| Crystal | Symmetry | System | Functional | Remark | Result | observed |
|---|---|---|---|---|---|---|
| Cu5Ag | P4/mmm | -1.5% uniaxial strain along [110] | EAM (force field) | - | wavenumber of the lowest-lying optical phonon at the Brillouin zone centre (negative if imaginary) 74.38 cm⁻¹ | - |
| Si5Sn | P3m1 | - | DFT-LDA | - | mean atomic volume 21.5 Å³ per atom | - |
| GaIn2Ir3Fe3Ti3 | Imm2 | - | r2SCAN meta-GGA | - | highest zone-center phonon frequency of the computed cell 294.0 cm⁻¹; excess enthalpy over a mechanical mixture of F-43m TiFeIrGa and F-43m TiFeIrIn 7.832 meV per atom | - |
| ZnNiNa2O4 | P2/m | -1.2% uniaxial strain along [100] | r2SCAN meta-GGA | without LO-TO splitting | highest-frequency Γ mode without LO–TO splitting 561 cm⁻¹ | - |
| In4SbPBi2 | I-4 | +2% biaxial strain in the (001) plane | r2SCAN+rVV10 | - | E_strained − E_unstrained 4.739 meV per atom; direction-averaged in-plane stress σip (positive for tension) 1.108 GPa | - |
| Sr3BaO4 | Pm-3m | at 2 GPa | GLLB-SC | - | calculated electronic band gap 5.34 eV | - |
| chalcopyrite MgSiP2 | I-42d | +1% uniaxial strain along [100] | HSE06 hybrid DFT | - | calculated lowest direct bandgap 1.968 eV | unstrained MgSiP2 (chalcopyrite, I-42d): band gap 2.34 eV (UV-vis-NIR transmittance) |
| GaCsSbH | P3m1 | - | DFT-LDA | doubtful | n_avg (long-wavelength limit, mean over directions) 3.321 | - |
| Ca3Tl3SeS2Cl3 | Cm | -1% uniaxial strain along [100] | rVV10 | - | E_strained − E_unstrained 0.364 meV per atom; uniaxial stress σ (positive in tension) -0.406 GPa | - |
| GaAlBaTe4 | P-42m | - | DFT-LDA | - | bulk elastic modulus 28 GPa | - |
| Mg2GeZn2O5 | R3m | - | r2SCAN meta-GGA | - | mh* (harmonic average over directions) 2.914 m0 | - |
| K4FrBr5 | Immm | - | PBEsol0 | - | calculated lowest direct bandgap 5.819 eV | - |
| scandium digermanide (ScGe2) | Cmcm | +3.6% uniaxial strain along [001] | DFT (PBEsol) | - | electronic density of states near the Fermi level (within about 0.2 eV) 0.377 states/eV per atom; E_strained − E_unstrained 11.15 meV per atom; uniaxial stress σ (positive in tension) 5.441 GPa | - |
| MoCo3 | P63/mmc | on the lattice of MoRh3 | DFT (PBEsol) | - | wavenumber of the lowest-lying optical phonon at the Brillouin zone centre (negative if imaginary) 57.27 cm⁻¹ | - |
| Al2Au3Sc | P4/mmm | - | DFT (PBEsol) | - | mean atomic volume 16.9 Å³ per atom | - |
| Ga2CuPd | P4/mmm | on the lattice of PdCuAl2 | r2SCAN meta-GGA | - | electronic density of states near the Fermi level (within about 0.2 eV) 0.196 states/eV per atom; isotropically averaged Drude plasma energy 7.315 eV; ωp (basal plane) 7.457 eV; intraband plasma energy for polarisation parallel to the c axis 7.024 eV; directionally averaged resistivity–mean free path product 11.31 10⁻¹⁶ Ω m²; in-plane ρ0 × λ (⊥ c) 11.00 10⁻¹⁶ Ω m² | - |
| MgZnCd2Se4 | Cm | - | LAK | - | mh* (harmonic average over directions) 0.405 m0 | - |
| AlInBeS4 | I-4 | - | HSE06 hybrid DFT | - | calculated electronic band gap 3.49 eV | - |
| InCa2O3F | P4/nmm | - | SevenNet-0 (machine-learned potential) | - | mean atomic volume 14.9 Å³ per atom | - |
| SrLiNaSiO4 | I-4 | -2% biaxial strain in the (001) plane | DFT (PBEsol) | without LO-TO splitting | highest-frequency Γ mode without LO–TO splitting 865 cm⁻¹ | - |
| Sn2Ge5C | Cmm2 | - | r2SCAN meta-GGA | - | first-shell Ge bond distance (max.) 2.600 angstrom | - |
| LaO2 | C2/m | - | r2SCAN meta-GGA | - | average of the 7 shortest interatomic distances from the La site 2.507 angstrom | - |
| Al4TeSeS2 | R3m | at 1 GPa | vdW-DF3-opt2 | - | mean atomic volume 24.0 Å³ per atom | - |
| Al2Ru3Mo | Cmmm | - | HSE06 hybrid DFT | - | wavenumber of the lowest-lying optical phonon at the Brillouin zone centre (negative if imaginary) 126.0 cm⁻¹ | - |
| TiNbAl2 | P4/mmm | - | r2SCAN+rVV10 | - | in-plane ρ0 × λ (⊥ c) 11.19 10⁻¹⁶ Ω m²; ρλ figure of merit for c-axis transport 9.445 10⁻¹⁶ Ω m² | - |
| MgLi2SiSe4 | I-42m | - | PET-OMAD-S (machine-learned potential) | without LO-TO splitting | highest-frequency Γ mode without LO–TO splitting 439 cm⁻¹ | - |
| NiRhSrBaO6 | F-43m | - | AM05 | doubtful: the run may have ended in a false, metastable or unconverged electronic or spin state | mean atomic volume 11.9 Å³ per atom | - |
| CsZn4P3 | P4/mmm | +2.4% uniaxial strain along [001] | r2SCAN meta-GGA | - | mean atomic volume 21.8 Å³ per atom | unstrained CsZn4P3 (P4/mmm): volume 21.56 Å³/atom (200 K, diffraction) |
| AlInN2 | P3m1 | +1.5% uniaxial strain along [0001] | DFT (PBEsol) | - | mean atomic volume 13.0 Å³ per atom | - |
| Ag2HgSiS2Se2 | C2 | - | PET-OMat-S (machine-learned potential) | - | VRH shear modulus G 16.15 GPa; Young's modulus E in the Hill approximation 43.15 GPa; ν (Hill average) 0.336; longitudinal acoustic velocity (polycrystalline average) 3.415 km/s; transverse wave speed cT in a polycrystalline solid 1.697 km/s; θD from elastic constants 194.8 K | - |
| VY2SbO8 | I-4m2 | - | DFT (PBEsol) | - | elastic constant C13 89.07 GPa; elastic constant C33 290.0 GPa; elastic constant C44 44.15 GPa; ν (Hill average) 0.338; longitudinal acoustic velocity (polycrystalline average) 6.441 km/s; transverse wave speed cT in a polycrystalline solid 3.188 km/s | - |
| PbSn2Si5 | Cm | - | DFT-LDA | - | mean atomic volume 24.4 Å³ per atom | - |